Simulation summary

Sn4C2TeSe (No. 187), at 3 gigapascals / PBEsol+D3(BJ) / volume 18.6 Å³ per atom
HfSnO4 (No. 119) / DFT-HSE06 / calculated band gap 4.90 eV
Ca2ScIn9 (No. 139) / optB88-vdW / density of states within about 0.4 eV of the Fermi level 0.488 states/eV per atom
CaRhSe3 (No. 63), (001) biaxial strain, ε = -1% / r2SCAN-L / calculated band gap 0.00 eV
WPO4F (No. 15) / DFT-r2SCAN / lattice constant a 7.046 Å / lattice constant b 7.892 Å / lattice constant c 7.452 Å / density 5.334 g/cm³ / mean distance to the nearest neighbour 1.665 Å / β of the conventional cell 116.5 °
Sc4Te3Se (Cmmm), -2.4% uniaxial strain along [100] / DFT (LDA) / density of states within about 0.2 eV of the Fermi level 0.644 states/eV per atom
FePd7 (No. 225), (110) biaxial strain, ε = +1.5% / DFT-PBEsol / density of states within about 0.2 eV of the Fermi level 1.339 states/eV per atom / spin polarisation near the Fermi level -32.81 % / largest spin moment on one atom 3.315 μB / magnetocrystalline anisotropy (positive for an easy axis) 0.003 meV/atom / magnetocrystalline anisotropy per volume (positive for an easy axis) 0.037 MJ/m³ / orbital moment of the most magnetic element 0.079 μB
ScCr2AlO6 (No. 146) / DFT-HSE06 / largest spin moment on one atom 2.615 μB
Ba3N (No. 67) / DFT-r2SCAN / density of states within about 0.2 eV of the Fermi level 1.028 states/eV per atom
UCo2Si2 (Fmmm) / optB86b-vdW+SOC / density of states within about 0.4 eV of the Fermi level 1.551 states/eV per atom / largest spin moment on one atom 1.034 μB / largest orbital moment on one atom, in size 1.519 μB
Cd3MgS2Se2 (Cmmm), -0.5% uniaxial strain along [010] / MACE-MPA-0 (machine-learned potential) / volume 21.7 Å³ per atom
PuGa (No. 139) / DFT-PBEsol / volume 20.2 Å³ per atom
Ba3Sn5 (Cmcm) / DFT-r2SCAN / volume 35.5 Å³ per atom [observed: volume = 34.51 Å³/atom (diffraction)]
H4GeNCl3 (R3) / r2SCAN+D3(BJ) / median energy of the optical transitions 7.763 eV
FeAgCu2 (I-4m2) / DFT-PBEsol / density of states within about 0.2 eV of the Fermi level 0.803 states/eV per atom / mean Fermi velocity 3.205 10⁵ m/s / spin polarisation near the Fermi level -63.96 % / largest spin moment on one atom 2.810 μB / magnetocrystalline anisotropy (positive for an easy axis) 0.130 meV/atom / magnetocrystalline anisotropy per volume (positive for an easy axis) 1.623 MJ/m³
Hf6NiAs2 (P-62m) / DFT (LDA) / calculated band gap 0.00 eV
Ba2Ir2Al7Ga (No. 10) / DFT-PBEsol / lowest optical phonon at the zone centre (negative if imaginary) 72.21 cm⁻¹
YAu2Cu3O6 (No. 12) / DFT-r2SCAN / energy of formation -1.01 eV per atom
FePt4AgGa2 (No. 123) / DFT-PBEsol (remark: not the ground state) / energy of formation -0.36 eV per atom
HfZr3Ti4Ge4 (Amm2) / DFT-PBEsol / calculated band gap 0.00 eV
Ru7GeSi6 (No. 123) / MACE-MPA-0 (machine-learned potential) / elastic constant C44 84.63 GPa / Poisson's ratio (Hill average) 0.336 / longitudinal speed of sound in a polycrystal 7.146 km/s / transverse speed of sound in a polycrystal 3.550 km/s / elastic Debye temperature 507.2 K
Si5Se7 (No. 12) / PET-OMat-S (machine-learned potential) (remark: doubtful: it relaxed to a cell whose proportions differ from the given one's by over 8%; without LO-TO splitting) / top optical phonon 378 cm⁻¹
Pb2HgSe2Te (No. 8) / PET-MAD-S 1.6 (machine-learned potential) (remark: without LO-TO splitting) / top optical phonon 162 cm⁻¹
SrCoPdO6 (No. 162), uniaxial strain ε = -2% along [0001] / DFT-r2SCAN / volume 12.9 Å³ per atom
Cd2Sn2ZnSe5 (No. 160), at 3 gigapascals / DFT-HSE06 / density of states within about 0.2 eV of the Fermi level 0.053 states/eV per atom
CoNi12Cu3 (No. 123) / DFT-r2SCAN / volume 10.7 Å³ per atom
C16H8N2 (P-1), at 1.5 GPa / HSE06+D3 / calculated band gap 2.00 eV
Li8Se3SO16 (P2) / mBJ / calculated band gap 6.65 eV
HfPd2Se6 (No. 12), (010) biaxial strain, ε = -1% / r2SCAN-L / calculated band gap 0.00 eV
YCoGeSi (No. 63) / r2SCAN-L / density of states within about 0.2 eV of the Fermi level 0.465 states/eV per atom
In3S4 (No. 215) / LDA (VWN) / calculated band gap 0.00 eV
URh2Si2 (I4/mmm), +2.4% biaxial strain in the (110) plane / PBEsol+SOC / net moment 0.00 μB per atom